Crystal & Symmetry & System & Method & Remark & Result & experiment \\
\hline
GaAl3P2As2 & Pm & neutral arsenic antisite on the phosphorus site (next to 3 Al and 1 Ga), supercell of 32 atoms & HSE06@PBE & - & calculated largest spacing between adjacent energy levels near the Fermi level 2.080 eV; calculated energy of the lowest unoccupied state relative to the highest occupied state 2.080 eV & - \\
InOBr & Pmmn & S substituting for Br, 25% S & DFT (LDA) & - & calculated largest spacing between adjacent energy levels near the Fermi level 1.414 eV; calculated energy of the lowest unoccupied state relative to the highest occupied state 0.000 eV & - \\
In2Ga4SeS5 & - & cadmium incorporated on the gallium sublattice (site 1 of 4) in a sheet, 1-in-12 replacement & DFT-r2SCAN & - & calculated largest spacing between adjacent energy levels near the Fermi level 1.410 eV; calculated energy of the lowest unoccupied state relative to the highest occupied state 0.506 eV & - \\
SnGeSSe & R3m & neutral Ge vacancy, 28-atom cell & DFT-r2SCAN & - & calculated largest spacing between adjacent energy levels near the Fermi level 0.444 eV; calculated energy of the lowest unoccupied state relative to the highest occupied state 0.000 eV & - \\
Ag2PbO2 & C2/c & Zn substituting for Ag (6-fold site), 25% Zn & DFT-PBE & - & calculated largest spacing between adjacent energy levels near the Fermi level 1.359 eV; calculated energy of the lowest unoccupied state relative to the highest occupied state 0.000 eV & - \\
KNaGeF6 & F-43m & - & HSE06@PBE & - & calculated largest spacing between adjacent energy levels near the Fermi level 8.079 eV; calculated energy of the lowest unoccupied state relative to the highest occupied state 8.079 eV & - \\
LiAlH4 & P-43m & cobalt incorporated on the aluminum sublattice, 1-in-8 replacement & DFT-PBEsol & - & calculated largest spacing between adjacent energy levels near the Fermi level 1.115 eV; calculated energy of the lowest unoccupied state relative to the highest occupied state 0.000 eV & - \\
Ba2TiSnO6 & Amm2 & neutral Sn-on-Ti antisite, 40-atom cell & PBEsol0 & - & calculated largest spacing between adjacent energy levels near the Fermi level 4.684 eV; calculated energy of the lowest unoccupied state relative to the highest occupied state 4.684 eV & - \\
WS2 & - & neutral tungsten vacancy defect in a sheet, supercell of 36 atoms & DFT-PBE & - & calculated largest spacing between adjacent energy levels near the Fermi level 0.666 eV; calculated energy of the lowest unoccupied state relative to the highest occupied state 0.263 eV & - \\
WMoSeTe3 & P3m1 & neutral interstitial selenium, supercell of 24 atoms & DFT-PBE & - & calculated largest spacing between adjacent energy levels near the Fermi level 0.307 eV; calculated energy of the lowest unoccupied state relative to the highest occupied state 0.000 eV & - \\
Mg3Zn3S5Se & P3m1 & neutral Zn vacancy (site 2 of 3), 48-atom cell & r²SCAN+rVV10 & doubtful: the moment doesn't fit the electron count, so bands are partly filled on this k-mesh & calculated largest spacing between adjacent energy levels near the Fermi level 2.437 eV; calculated energy of the lowest unoccupied state relative to the highest occupied state 0.000 eV & - \\
CaZnF4 & C2/c & - & PBE0@PBE & - & calculated largest spacing between adjacent energy levels near the Fermi level 8.594 eV; calculated energy of the lowest unoccupied state relative to the highest occupied state 8.594 eV & - \\
Hf2ZrS2Se4 & P3m1 & - & LAK & - & calculated largest spacing between adjacent energy levels near the Fermi level 0.686 eV; calculated energy of the lowest unoccupied state relative to the highest occupied state 0.686 eV & - \\
GeSiC2 & P-4m2 & bismuth incorporated on the germanium sublattice, 1-in-8 replacement & DFT-r2SCAN & - & calculated largest spacing between adjacent energy levels near the Fermi level 1.717 eV; calculated energy of the lowest unoccupied state relative to the highest occupied state 0.000 eV & - \\
MgIn2S4 & I41/amd & silicon incorporated on the indium sublattice, 1-in-8 replacement & DFT-r2SCAN & - & calculated largest spacing between adjacent energy levels near the Fermi level 1.577 eV; calculated energy of the lowest unoccupied state relative to the highest occupied state 0.000 eV & - \\
Sn2GeSiO8 & Cmm2 & neutral oxygen vacancy defect (site 2 of 4), supercell of 24 atoms & DFT-PBE & - & calculated largest spacing between adjacent energy levels near the Fermi level 1.976 eV; calculated energy of the lowest unoccupied state relative to the highest occupied state 1.976 eV & - \\
MgMn3Te4 & P-4m2 & neutral magnesium vacancy defect, supercell of 32 atoms & DFT-PBEsol & doubtful: the moment doesn't fit the electron count, so bands are partly filled on this k-mesh & calculated largest spacing between adjacent energy levels near the Fermi level 0.992 eV; calculated energy of the lowest unoccupied state relative to the highest occupied state 0.000 eV & - \\
Pb2SnS2Te & P3m1 & neutral S-on-Sn antisite, 24-atom cell & DFT-PBE & - & calculated largest spacing between adjacent energy levels near the Fermi level 0.273 eV; calculated energy of the lowest unoccupied state relative to the highest occupied state 0.273 eV & - \\
rutile MgF2 & P42/mnm & - & DFT (LDA) & - & calculated largest spacing between adjacent energy levels near the Fermi level 6.704 eV; calculated energy of the lowest unoccupied state relative to the highest occupied state 6.704 eV & optical gap 11.8 eV (single crystal) \\
Ti2Si3C5 & R3m & neutral silicon vacancy defect (site 3 of 3), supercell of 40 atoms & DFT-PBEsol & doubtful: the cell, or its vacuum, may be too small for this result & calculated largest spacing between adjacent energy levels near the Fermi level 0.480 eV; calculated energy of the lowest unoccupied state relative to the highest occupied state 0.480 eV & - \\
BN & P3m1 & under +1% of biaxial strain in the (0001) plane & HSE06@PBE & - & calculated largest spacing between adjacent energy levels near the Fermi level 5.575 eV; calculated energy of the lowest unoccupied state relative to the highest occupied state 5.575 eV & unstrained BN (hexagonal, P63/mmc): band gap 5.96 eV (indirect) \\
chalcopyrite LiGaTe2 & - & germanium incorporated on the gallium sublattice, 1-in-10 replacement & PBE0@PBE & doubtful & calculated largest spacing between adjacent energy levels near the Fermi level 1.242 eV & undoped LiGaTe2 (I-42d): band gap 2.41 eV \\
SbSeI & Pnma & - & r²SCANh & - & calculated largest spacing between adjacent energy levels near the Fermi level 2.049 eV; calculated energy of the lowest unoccupied state relative to the highest occupied state 2.049 eV & optical gap 1.7 eV (from a Tauc plot for direct transitions, at an unstated temperature, by diffuse reflectance, on a powder) \\
AlS & P63mc & iodine incorporated on the sulfur sublattice (site 1 of 4), 1-in-24 replacement & PBE+D3(BJ) & - & calculated largest spacing between adjacent energy levels near the Fermi level 1.090 eV; calculated energy of the lowest unoccupied state relative to the highest occupied state 0.000 eV & - \\